Simulation summary

| formula | space group | system | theory | result | measured |
|---|---|---|---|---|---|
| cubic ordered HgTe0.75S0.25 | P-43m | - | GGA-PBE | G_Hill 11.94 GPa; E_Hill 32.40 GPa; frequency of the highest optical mode at Γ in the computed cell 199.0 cm⁻¹; enthalpy of mixing ΔH_mix from the F-43m end members HgTe and HgS 21.11 meV/atom; Voigt-Reuss-Hill Poisson ratio ν_VRH 0.357; polycrystalline longitudinal sound velocity 2.692 km/s | - |
| cubic Sn3PbTe4 | Pm-3m | - | GGA-PBE | G_Hill 26.67 GPa; E_Hill 65.78 GPa; frequency of the highest optical mode at Γ in the computed cell 84.64 cm⁻¹; enthalpy of mixing ΔH_mix from the Fm-3m end members PbTe and SnTe 4.670 meV/atom; Voigt-Reuss-Hill Poisson ratio ν_VRH 0.234; polycrystalline longitudinal sound velocity 3.392 km/s | - |
| antifluorite Na2Te | - | ε_[110] = +0.8%, uniaxial | GGA-PBEsol | G_Hill 11.65 GPa; E_Hill 29.33 GPa; E(ε) − E(0) 0.134 meV/atom; σ (uniaxial, tension positive) 0.245 GPa; Voigt-Reuss-Hill Poisson ratio ν_VRH 0.259 | - |
| tetragonal TiNb2Ru3 | P4/mmm | - | MACE-MPA-0 (machine-learned potential) | G_Hill 65.03 GPa; E_Hill 177.1 GPa; C11 340.4 GPa; C12 126.5 GPa; C13 165.8 GPa; C33 322.0 GPa | - |
| Ag2CuRu | P3m1 | - | PET-OMat-S (machine-learned potential) | G_Hill 47.11 GPa; E_Hill 127.0 GPa; C11 240.1 GPa; C12 127.3 GPa; C13 83.28 GPa; C33 201.3 GPa | - |
| cristobalite-type BAsO4 | I-4 | +1.5% biaxial strain in the (001) plane | GGA-PBEsol | G_Hill 40.56 GPa; E_Hill 95.66 GPa; C11 113.8 GPa; C12 -14.45 GPa; C13 40.73 GPa | - |
| trigonal Hf2ZrCN2 | P-3m1 | - | PET-OMat-S (machine-learned potential) | G_Hill 149.9 GPa; E_Hill 372.4 GPa; C11 437.5 GPa; C12 133.7 GPa; C13 153.9 GPa; C33 406.2 GPa | - |
| cubic perovskite CsCaBr3 | Pm-3m | - | GGA-PBEsol | G_Hill 11.92 GPa; E_Hill 30.36 GPa; C11 50.13 GPa; C12 8.47 GPa; C44 8.06 GPa | - |
| Cd2ZnS3 | Imm2 | - | GGA-PBEsol | G_Hill 21.80 GPa; E_Hill 58.99 GPa; Voigt-Reuss-Hill Poisson ratio ν_VRH 0.353; polycrystalline longitudinal sound velocity 4.519 km/s; isotropic aggregate VS 2.156 km/s | - |
| stishovite (SiO2) | - | - | GGA-PBEsol | G_Hill 211.5 GPa; E_Hill 511.9 GPa; C11 424.9 GPa; C12 200.2 GPa; C13 184.5 GPa; C33 716.3 GPa | shear modulus 220 GPa (stishovite, 298 K, Voigt-Reuss-Hill average), Young's modulus 531 GPa (ultrasonic sound velocities), C11 453 GPa (stishovite (rutile structure), 298 K), C12 207 GPa (stishovite, Brillouin scattering), C13 203 GPa (stishovite (rutile structure), 298 K), C33 776 GPa (stishovite (rutile structure), 298 K) |
| rock-salt CaTe | - | - | DFT-LDA | G_Hill 27.58 GPa; E_Hill 68.57 GPa; C11 104.8 GPa; C12 14.33 GPa; C44 19.58 GPa; frequency of the highest optical mode at Γ in the computed cell 182.0 cm⁻¹ | - |
| wurtzite CdS | P63mc | - | WC | G_Hill 16.72 GPa; E_Hill 46.43 GPa; C11 91.31 GPa; C12 60.95 GPa; C13 53.78 GPa | shear modulus 15 GPa, Young's modulus 45 GPa, C11 86.5 GPa (greenockite, single crystal, 298 K), C12 54.6 GPa (hexagonal, single crystal, 298 K), C13 46.16 GPa (hexagonal, single crystal, 298 K) |
| cubic ZnS | - | at 5 gigapascals | PET-OMAD-S (machine-learned potential) | G_Hill 32.25 GPa; E_Hill 87.20 GPa; C11 122.7 GPa; C12 85.77 GPa; C44 46.88 GPa; Voigt-Reuss-Hill Poisson ratio ν_VRH 0.352 | ZnS (F-43m) at ambient pressure: Young's modulus 74 GPa (polycrystal, standard CVD); ZnS (cubic, F-43m) at ambient pressure: C11 108 GPa (single crystal, 298 K); ZnS (sphalerite, F-43m) at ambient pressure: shear modulus 32.3 GPa (isotropic polycrystalline average), C12 65 GPa (single crystal, 298 K), C44 43.6 GPa (single crystal, 298 K), Poisson's ratio 0.31 |
| orthorhombic NbMo3 | Cmmm | - | PET-MAD-S 1.6 (machine-learned potential) | G_Hill 83.65 GPa; E_Hill 214.6 GPa; Voigt-Reuss-Hill Poisson ratio ν_VRH 0.283; polycrystalline longitudinal sound velocity 5.334 km/s; isotropic aggregate VS 2.936 km/s; elastic-constant Debye temperature TD 384.3 K | - |
| cubic Na4HCl3 | Pm-3m | - | GGA-PBE | G_Hill 14.46 GPa; E_Hill 35.89 GPa; frequency of the highest optical mode at Γ in the computed cell 426.7 cm⁻¹; Voigt-Reuss-Hill Poisson ratio ν_VRH 0.241; polycrystalline longitudinal sound velocity 4.733 km/s; isotropic aggregate VS 2.765 km/s | - |
| rhombohedral WSiC2 | R3m | - | MACE-MPA-0 (machine-learned potential) | G_Hill 87.19 GPa; E_Hill 224.4 GPa; C11 317.0 GPa; C12 85.49 GPa; C13 123.5 GPa; C33 282.1 GPa | - |